DFT results

Formula  Space group  Method  Result  observed
chalcopyrite InCuTe₂  -  rev-vdW-DF2  calculated band gap 0.00 eV  band gap = 1.06 eV
vacancy-ordered double perovskite Rb2TeBr6  Fm-3m  MS2  ΔE_f -1.10 eV atom⁻¹  -
Cu3Mg(OH)6Cl2  P-3m1  BLYP  volume 11.8 Å3/atom  volume = 10.88 Å³/atom (293 K, diffraction)
MoNa₃O₄Cl  P4/nmm  rev-vdW-DF2  ΔE_f -2.14 eV atom⁻¹  -